DFT results

Measurements on bulk GaP (zinc blende, F-43m) find a band gap of 2.26 eV (indirect).
Task: estimate the LDA result for the (110) surface plane of 3C-GaP (9.6 Å film).
Answer: calculated energy gap 0.83 eV

Task: estimate the PBE0@PBE result for the (110) surface plane of tetragonal Li$_{3}$Cl$_{2}$I (I4/mmm) (5.5 Å film).
Answer: calculated energy gap 6.80 eV

Measurements on InTe (P63/mmc) find a band gap of 2.1 eV (film, 1 layer, scanning tunnelling spectroscopy).
Q: What does HSE give for a 2D sheet of hexagonal InTe (P6$_{3}$/mmc) (2 layers)?
A: The calculated energy gap is 1.68 eV.

Task: estimate the SCAN result for the (010) surface plane of orthorhombic InAl$_{2}$As$_{3}$ (Imm2) (18.7 Å film).
Answer: calculated energy gap 1.07 eV

Task: estimate the PW91 result for tetragonal IrPd (P4/mmm).
Answer: calculated energy gap 0.00 eV

In experiments on SnSSe (alloy, P-3m1), the band gap is 1.59 eV (nanostructure, diffuse reflectance).
Task: estimate the HSE06@PBE result for SnSSe (C2/m).
Answer: calculated energy gap 1.36 eV

In the lab, W0.5Mo0.5S2 (alloy, P63/mmc) shows an optical gap of 1.87 eV (1 layer, reflectance contrast at room temperature).
Task: estimate the PBE0@PBE result for a 2D sheet of orthorhombic ordered W$_{0.5}$Mo$_{0.5}$S$_{2}$ (Pmma) (2 layers).
Answer: calculated energy gap 2.53 eV

Task: estimate the HSE06@PBE result for a 2D sheet of Pt$_{3}$Se$_{2}$S$_{4}$.
Answer: calculated energy gap 2.33 eV

Experiment gives bulk AlCu (C2/m) a band gap of 0 eV (metallic, no gap).
Task: estimate the GGA-PBE result for the (11$\bar{2}$0) surface plane of rhombohedral AlCu (R$\bar{3}$m) (9.7 Å film).
Answer: calculated energy gap 0.00 eV

As measured, HfO2 (P21/c) has a band gap of 5.9 eV.
Q: What does revPBE give for ferroelectric orthorhombic HfO$_{2}$?
A: The calculated energy gap is 4.35 eV.

In experiments on bulk HgSe (F-43m), the band gap is 0.0 eV (zero-gap material).
Q: What does HSE give for the (110) surface plane of zinc-blende HgSe (F$\bar{4}$3m) (13.0 Å film)?
A: The calculated energy gap is 0.96 eV.

As measured, Ga0.75Al0.25As (alloy, F-43m) has a band gap of 1.81 eV (film, 300 K, direct, reflectivity).
Q: What does HSE06@PBE give for the (11$\bar{2}$0) surface plane of trigonal ordered Ga$_{0.75}$Al$_{0.25}$As (P3m1) (4.0 Å film)?
A: The calculated energy gap is 2.55 eV.